DFT results

Compound & Space group & Case & Functional & Result & observed \\
\hline
BaPbTi$_{2}$O$_{6}$ & Amm2, #38 & under uniaxial strain of -0.8% in the [001] direction & MACE-MPA-0 (machine-learned potential) & volume 13.2 Å³ per atom & - \\
Mn$_{2}$ReCSn & P4/mmm, #123 & biaxial ε$_{∥}$ = +1%, (001) plane & DFT-PBEsol & strain normal to the (001) plane -0.379 % & - \\
sulfur & P3$_{2}$21, #154 & - & PBE+D3(BJ) & lattice constant a 4.327 Å; lattice constant c 4.411 Å; density 2.233 g/cm³; mean distance to the nearest neighbour 2.077 Å; shortest distance from S to its first shell of neighbours 2.077 Å; longest distance from S to its first shell of neighbours 2.077 Å & S (phase not stated): density = 2.1 g/cm³ (293 K, higher of two allotrope values) \\
NbPtSe$_{4}$ & P2/m, #10 & - & DFT-PBE & density of states within about 0.2 eV of the Fermi level 0.608 states/eV per atom & - \\
Cd2HgS3 & P3m1 & - & PET-OMat-S+D3(BJ) (machine-learned potential) & shear modulus (Hill average) 16.23 GPa; Young's modulus (Hill average) 44.52 GPa; elastic constant C11 85.55 GPa; elastic constant C12 46.39 GPa; elastic constant C13 41.40 GPa; elastic constant C33 90.27 GPa & - \\
TiMo$_{2}$ & P$\bar{3}$m1, #164 & - & MACE-MPA-0 (machine-learned potential) & elastic constant C44 99.24 GPa; Poisson's ratio (Hill average) 0.343; longitudinal speed of sound in a polycrystal 6.066 km/s; transverse speed of sound in a polycrystal 2.963 km/s; elastic Debye temperature 394.5 K & - \\
Hf$_{4}$Ti$_{4}$Si$_{5}$ & Cmmm, #65 & (001) biaxial strain, ε$_{∥}$ = +3%, ε$_{⊥}$ = 0 & DFT-PBE & density of states within about 0.4 eV of the Fermi level 0.949 states/eV per atom; mean in-plane stress, positive in tension 6.649 GPa & - \\
lead selenide & - & 2D form & r²SCAN+rVV10 & electron affinity 2.97 eV & - \\
antimony telluride & - & 2D form, under an in-plane biaxial strain of -0.5% & DFT-PBE & lowest optical phonon at the zone centre (negative if imaginary) 44.72 cm⁻¹ & - \\
ZrGe$_{3}$O$_{8}$ & Immm, #71 & - & DFT-PBEsol & hole mass (harmonic mean over directions) 1.552 m_e & - \\
In$_{4}$GaPSb$_{4}$ & Cm, #8 & biaxial ε$_{∥}$ = +2%, (010) plane & PET-MAD-S 1.6+D3(BJ) (machine-learned potential) & volume 31.9 Å³ per atom & - \\
LiMg$_{2}$Ag & Fm$\bar{3}$m, #225 & - & vdW-DF-C09 & density of states within about 0.2 eV of the Fermi level 0.335 states/eV per atom; mean Fermi velocity 10.51 10⁵ m/s; shear modulus (Hill average) 28.86 GPa; Young's modulus (Hill average) 72.47 GPa; elastic constant C11 67.12 GPa; elastic constant C12 40.50 GPa & - \\
InScZnO$_{4}$ & R3m, #160 & under uniaxial strain of +1% in the [11$\bar{2}$0] direction & SevenNet-l3i5 (machine-learned potential) & volume 13.1 Å³ per atom & - \\
InPO4 & Pnma & +1.2% uniaxial strain along [010] & PBE0@PBE & computed smallest direct gap 5.731 eV & - \\
CdHgBr$_{4}$ & P$\bar{4}$m2, #115 & biaxial ε$_{∥}$ = +1.5%, (001) plane & GW (G0W0@PBE) & computed band gap 3.10 eV & - \\
ferroelectric sodium nitrite & - & under uniaxial strain of -1.6% in the [001] direction & DFT-PBEsol & volume 13.1 Å³ per atom & unstrained NaNO2 (Imm2): volume = 13.00 Å³/atom (30 K, diffraction) \\
Ga$_{7}$As$_{6}$Sb & I$\bar{4}$m2, #119 & biaxial ε$_{∥}$ = -1.6%, (001) plane & DFT-PBEsol & energy relative to the unstrained cell 4.452 meV/atom; mean in-plane stress, positive in tension -1.845 GPa & - \\
AuCuAl & P3m1, #156 & 9 GPa & WC & density of states within about 0.2 eV of the Fermi level 0.289 states/eV per atom; mean Fermi velocity 8.969 10⁵ m/s & - \\
GeSi2N4 & I-42d & - & SevenNet-0 (machine-learned potential) & volume 10.3 Å³ per atom & - \\
CoNiAu2Sn4 & P2/m & +1% biaxial strain in the (100) plane & DFT-PBEsol & volume 19.3 Å³ per atom & - \\
GeTi2SnO6 & Fm-3m & - & SevenNet-l3i5 (machine-learned potential) & lowest optical phonon at the zone centre (negative if imaginary) -261.6 cm⁻¹ & - \\
In$_{4}$PAs$_{2}$Sb & Pm, #6 & - & DFT-PBEsol & volume 29.7 Å³ per atom & - \\
VMoSi & P$\bar{6}$2m, #189 & 3 GPa & BLYP & computed band gap 0.00 eV & - \\
4H-SiC & P63mc & +1.5% biaxial strain in the (0001) plane & DFT-PBE & lowest optical phonon at the zone centre (negative if imaginary) 190.8 cm⁻¹; mean electronic relative permittivity 7.199 & unstrained SiC (4H, P63mc): electronic permittivity = 6.78 (along c) \\